crystal	symmetry	case	experiment	theory	remark	valence band maximum below the vacuum level [eV]
Ba2SiO4	P21/m	(010) surface, 14.2 Å film	-	DFT-PBEsol	-	5.39
BNbO₄ (110) surface	F-43m, #216	film thickness 13.4 Å	-	HISS+SOC	-	8.11
In₂Se (indium(I) selenide)	P6₃/mmc, #194	(0001)-oriented surface, film thickness 5.6 Å	-	HSEsol+SOC	-	4.93
AgBaF₅ (100) surface	P-1, #2	film thickness 8.3 Å	-	DFT-r2SCAN	-	7.00
In3Ga2As4Sb	R3m	(11-20) surface, 8.5 Å film	-	DFT-PBEsol	-	4.88
Cl₂PtS₂	C2/m, #12	two-dimensional (2D) nanosheet, layer count 3	-	TASK	-	7.14
M-type gadolinium tantalate (010) surface	-	film thickness 16.5 Å	-	HSE12	-	8.40
avogadrite (KBF4)	Pnma	(100) surface, 13.0 Å film	-	DFT-HSE06	-	9.66
In₂Se₃Zr	P2₁/m, #11	two-dimensional (2D) nanosheet, layer count 2	-	DFT-HSE06	-	4.17
BiCa₂MgSb (100) surface	Cmc2₁, #36	film thickness 9.4 Å	-	DFT-PBEsol	-	3.78
Lu₂O₅Ti (001) surface	Cmcm, #63	film thickness 10.3 Å	-	SCAN+rVV10	-	4.73
CKN₆O₂ (010) surface	P-1, #2	film thickness 12.1 Å	-	MS1	-	6.75
AsAu₂Ca₂Sb (11-20) surface	P3m1, #156	film thickness 9.0 Å	-	MVS	-	4.51
CdMg₅S₆	-	(010)-oriented film, film thickness ~11 Å, {110}-oriented with respect to the parent cubic axes	-	DFT (LDA)	-	4.97
InMnF3	Ama2	(010) surface, 13.5 Å film	-	DFT-PBEsol	not the ground state	4.38
BiCuO₃ (001) surface	P2₁/c, #14	film thickness 12.6 Å	-	DFT-HSE06	-	6.30
InKTe₂ (100) surface	I4/mcm, #140	film thickness 17.1 Å	-	DFT-HSE06	-	5.89
CuGePS (11-20) surface	R3m, #160	film thickness 7.5 Å	-	r2SCAN+rVV10+SOC	-	5.27
Al₂InN₃ (100) surface	Imm2, #44	film thickness 9.6 Å	-	HISS	-	6.43
AsSr (11-20) surface	P-6m2, #187	film thickness 12.0 Å	-	DFT-r2SCAN	-	2.64
K2CdSiTe4	I-42m	(100) surface, 8.5 Å film	-	EV93	-	5.08
Al₂GaN₃ (100) surface	I-4m2, #119	film thickness 6.3 Å	-	DFT-PBEsol	-	5.82
SrSnO3	Cmcm	(110) surface, 9.2 Å film	SrSnO3 (Pnma): ionisation energy = 8.024 eV (film, 11 nm, in situ UPS)	r2SCAN+D3(BJ)	-	5.27
Ba₂Se₄Ti (100) surface	I4/mmm, #139	film thickness 9.8 Å	-	DFT-PBEsol	-	4.33